Compound	Symmetry	System	experimental value	Method	Remark	Result
tetragonal Al1 B4 N5	#82	uniaxial strain ∥ [001]: -3%	-	TASK	-	directionally averaged hole effective mass (harmonic mean) 0.584 mₑ
AuCd-type NbPt	-	-	-	r2SCAN	-	electronic density of states near the Fermi level (within about 0.2 eV) 0.823 states/eV per atom; average Fermi velocity 4.221 10⁵ m/s
Hf9Pd11	I4/m	-	-	MACE-MPA-0 (machine-learned potential)	without LO-TO splitting	maximum zone-center phonon frequency (no LO-TO splitting) 153 cm^-1
monoclinic Ca1 Fe1 O1 Te1	#11	(001) in-plane biaxial strain of -1%	-	PBEsol	-	largest atomic spin magnetic moment 3.103 Bohr magnetons; strain-induced change in total energy 1.830 meV/atom; mean in-plane normal stress in the tension-positive convention -1.429 GPa
rhombohedral As1 Ga2 P6 Sb5	#160	-	-	PBEsol	-	formation energy 0.13 eV per atom
triclinic C5H8BrIN2OTe	#2	-	-	r2SCAN	doubtful: it includes the strain energy of another functional's geometry	formation energy -0.28 eV per atom
orthorhombic As1 S1	#36	at p = 4.5 GPa	As1 S1 (monoclinic) at ambient pressure: density = 3.5 g/cm³ (298 K)	r²SCAN+D3(BJ)	-	ρ_calc 4.741 g cm⁻³; avg. NN distance rNN 2.348 Å; minimum pair distance r_min around As sites 2.322 Å
CoCrS2Br2	-	sheet, -1% uniaxial strain along a shortest lattice vector	-	HSE06	-	theoretical electronic band gap 1.40 eV
orthorhombic Cd3 Pb2 Se5	#44	-	-	r2SCAN	-	formation energy -0.61 eV per atom
MgScCuZn	P-43m	-	-	HSE06	doubtful: it includes the strain energy of another functional's geometry	formation energy -0.21 eV per atom
orthorhombic Mo1 O5 Ta1	#51	-	-	PBEsol	-	electronic density of states near the Fermi level (within about 0.4 eV) 0.289 states/eV per atom
monoclinic C6H8N2O2	#14	-	-	HSE06+BSE	-	lowest direct exciton binding energy 1.604 eV; excitation energy of the lowest-lying bright excitonic state 2.428 eV
orthorhombic Co5 Ti3	#65	-	-	PBEsol	-	unit-cell parameter a 6.389 Å; unit-cell parameter b 7.620 Å; lattice constant c 3.854 Å; ρ_calc 7.757 g cm⁻³; avg. NN distance rNN 2.426 Å
rhombohedral Ba3 Cr2 O8	#166	(10-10) in-plane biaxial strain of +2.25%	unstrained Ba3 Cr2 O8 (R-3m): a = 5.741, c = 21.389 Å (298 K, powder X-ray diffraction); unstrained Ba3 Cr2 O8 (hexagonal, R-3m): density = 5.25 g/cm³ (298 K)	r2SCAN	-	unit-cell parameter a 5.683 Å; lattice constant c 21.86 Å; ρ_calc 5.136 g cm⁻³; avg. NN distance rNN 1.931 Å; distance from barium to the closest atom in its first coordination shell 2.672 Å; maximum first-shell bond length around barium 2.980 Å
orthorhombic Cd1 Pb1 Sn1 Te3	#44	-	-	PBEsol	-	electronic density of states near the Fermi level (within about 0.2 eV) 0.192 states/eV per atom
SnPbMg2Se2Te2	P3m1	-3% biaxial strain in the (0001) plane	-	PBEsol	-	electron effective mass 0.38 mₑ
Ga3Al3P4Sb2	P3m1	-	-	PBEsol+SOC	-	c44 33.69 GPa; Poisson's ratio νH in the Hill approximation 0.270; hardness (Vickers, empirical estimate) 5.653 GPa; longitudinal acoustic velocity (polycrystalline average) 5.475 km/s; transverse wave speed cT in a polycrystalline solid 3.076 km/s; θD^el 358.3 K
orthorhombic Co1 Ge1 Zr1	#62	uniaxial strain ∥ [010]: +2%	-	r2SCAN	-	cell volume per atom 15.5 A^3/atom
rhombohedral Co3 Ni2 Ru2	#160	-	-	r2SCAN	not the ground state	net magnetic moment μ 1.15 Bohr magnetons per atom
triclinic C12H12Br2Cl2CuN2	#2	(001) in-plane biaxial strain of +3%	unstrained C12H12Br2Cl2CuN2 (P-1): volume = 12.40 Å³/atom (111 K, diffraction)	PET-OMat-S+D3(BJ) (machine-learned potential)	-	cell volume per atom 12.3 A^3/atom
1T-TiTe2	-	-	volume = 26.76 Å³/atom (diffraction)	rVV10	-	cell volume per atom 28.0 A^3/atom
MgAg2GeTe4	P1	-	-	HSE06	-	theoretical electronic band gap 0.79 eV
monoclinic Cr3 Cs1 K2 Te6	#12	AFM stacking of FM (100) layers	-	HSE06	doubtful: it includes the strain energy of another functional's geometry	energy difference ΔE relative to the ferromagnetically initialised solution 84.53 meV per Cr atom
trigonal Cd1 Pb1 S3 Sn1	#156	-	-	MS0	-	directionally averaged hole effective mass (harmonic mean) 0.478 mₑ
delta-Pd2Al3	-	uniaxial strain ∥ [1-100]: +1%	-	rSCAN	-	electronic density of states near the Fermi level (within about 0.2 eV) 0.216 states/eV per atom
monoclinic Se4 Ti1 Zr1	#10	-	-	OFR2	doubtful: it includes the strain energy of another functional's geometry	formation energy -1.33 eV per atom
orthorhombic As3 Ga7 P3 Sb1	#44	in the unit cell of In7P3As3Sb	-	r2SCAN	-	avg. NN distance rNN 2.616 Å; avg. NN distance at the Ga site (4 neighbors) 2.636 Å
AuCu2Ag	I-4m2	-	-	PBEsol	-	bulk modulus B 155 GPa
monoclinic Ba4 Cl1 F1 N4	#5	-	-	r2SCAN	-	formation energy -1.58 eV per atom
tetragonal B1 Fe2 Ni1	#82	+1% [001] uniaxial strain, lateral dimensions fixed	-	r2SCAN	-	electronic density of states near the Fermi level (within about 0.4 eV) 0.641 states/eV per atom; spin polarisation near the Fermi level -50.95 %; largest atomic spin magnetic moment 2.769 Bohr magnetons; strain-induced change in total energy 1.104 meV/atom; uniaxial tensile stress (negative in compression) 3.462 GPa
hexagonal Lu3 O1	#193	(10-10) in-plane biaxial strain of -0.8%	-	PBEsol	-	cell volume per atom 20.5 A^3/atom
monoclinic As3 Ga1 In3 P1	#8	-	-	r2SCAN	-	formation energy -0.39 eV per atom